crystal	space group	system	theory	remark	magnetization M [μ_B/atom]	lab value
tetragonal Ti2Co	I4/mmm	at p = 8 GPa	DFT-HSE06	-	0.2	-
rhombohedral CaNi4O8	R-3m	-1.5% strain along [0001], no Poisson relaxation	HISS	-	0.2	-
DyIrSi3	I4mm	-	LDA+U	-	1.0	-
trigonal ZrVBr6	P-31m	at p = 1.5 GPa	r2SCAN+D3(BJ)-ATM	-	0.0	-
trigonal BeMn3Te4	P3m1	in the unit cell of BeCd3Te4	AM05	-	1.9	-
hexagonal CeCuGe	P63/mmc	(0001)-plane biaxial strain: -0.8%	DFT-r2SCAN	-	0.3	unstrained CeCuGe (P63/mmc): saturation moment per atom = 0.4 μB (powder, 4.2 K, magnetization to 35 T extrapolated to zero field)
cubic Mn2NiGa	-	-	DFT-PBEsol	doubtful	0.3	-
cubic VIr	Pm-3m	-	LAK	-	1.0	-
rhombohedral Ti6WO12	R-3	-	DFT-PBEsol	doubtful: two programs disagree under PBEsol	0.3	-
Cr2Ir5Au	I4/mmm	-	DFT (LDA)	-	0.4	-
hexagonal manganese carbodiimide	P-6m2	-	DFT-PBEsol	-	0.0	-
tetragonal Fe2CoPd2Ni	P4mm	-	PBEsol+SOC	-	1.5	-
RhNi2Ag3	P4/mmm	on the lattice of RhNi2Zn3	DFT-HSE06	-	0.4	-
tetragonal NaBaAgVSe4	I-4	-	DFT-HSE06	-	0.1	-
hexagonal EuAuGe	P-6m2	-	DFT-r2SCAN	-	2.3	-
rhombohedral V3GaO6	R3	-	HISS	-	0.6	-
Fe9ZnCd2	Cmmm	-	DFT-r2SCAN	-	2.0	-
orthorhombic MnRh	Pmma	-	optB88-vdW	-	0.0	-
Fe2GaB2	P2/m	-	TPSS	-	0.6	-
eta-manganese(II) nitride	-	-2.4% strain along [001], no Poisson relaxation	DFT (LDA)	-	0.0	-
TaNi	P4/mmm	on the lattice of TaPd	AM05	-	0.0	-
orthorhombic Mn2SnTe4	Cmmm	-	DFT-r2SCAN	not the ground state	0.0	-
tetragonal CoNi3	P4/mmm	-	DFT-PBEsol	-	0.9	Co0.25Ni0.75 (alloy, fcc, Fm-3m): saturation moment per atom = 0.876 μB (298 K)
triclinic Hg2MnZnS2Se2	P1	(001)-plane biaxial strain: +3%	DFT-PBEsol	-	0.0	-